Calculated properties

## Sc1 Te2 Y1 (P-3m1, no. 164)
r²SCAN results
electrical resistivity at 300 K: 45.0 micro-ohm cm

## Ca2 N1 Tl1 (Cmcm, no. 63)
r²SCAN results
electrical resistivity at 300 K: 104.6 micro-ohm cm

## Cu1 Sn1 Y1 (P63mc, no. 186)
GGA-PBEsol results
electrical resistivity at 300 K: 21.8 micro-ohm cm

## LuYCd2 (Fm-3m)
r²SCAN results
electrical resistivity at 300 K: 23.0 micro-ohm cm

## Po1 S1 Tc1 (F-43m, no. 216)
GGA-PBEsol results
electrical resistivity at 300 K: 27.9 micro-ohm cm

## N1 Pd1 Sr1 (P42/mmc, no. 131)
GGA-PBEsol results
electrical resistivity at 300 K: 5.5 micro-ohm cm

## Al1 Li2 Pt1 (F-43m, no. 216)
GGA-PBEsol results
electrical resistivity at 300 K: 7.1 micro-ohm cm

## Ag1 Ca1 (Cmcm, no. 63)
r²SCAN results
electrical resistivity at 300 K: 10.9 micro-ohm cm

## Ga2 La1 (P6/mmm, no. 191)
r²SCAN results
electrical resistivity at 300 K: 53.5 micro-ohm cm

## Ir2 Li1 Sn1 (Fm-3m, no. 225)
r²SCAN results
electrical resistivity at 300 K: 3.4 micro-ohm cm

## As1 Li1 Si1 Zr1 (P4/nmm, no. 129)
GGA-PBEsol results
electrical resistivity at 300 K: 17.3 micro-ohm cm

## Ir1 Li3 Pd2 (P-3m1, no. 164)
GGA-PBEsol results
electrical resistivity at 300 K: 5.6 micro-ohm cm

## palladium monotelluride (R3m, no. 160)
r²SCAN results
electrical resistivity at 300 K: 33.2 micro-ohm cm
experiment: PdTe (NiAs-type hexagonal, P63/mmc): resistivity = 61.7 μΩ cm (single crystal, 300 K, four-probe resistivity)

## Al2 Ba1 Si1 Zn1 (I4mm, no. 107)
r²SCAN results
electrical resistivity at 300 K: 36.3 micro-ohm cm

## Ag2 Cd1 Pd1 (I4/mmm, no. 139)
GGA-PBEsol results
electrical resistivity at 300 K: 2.8 micro-ohm cm

## Pd1 Tl2 (I4/mcm, no. 140)
r²SCAN results
electrical resistivity at 300 K: 30.3 micro-ohm cm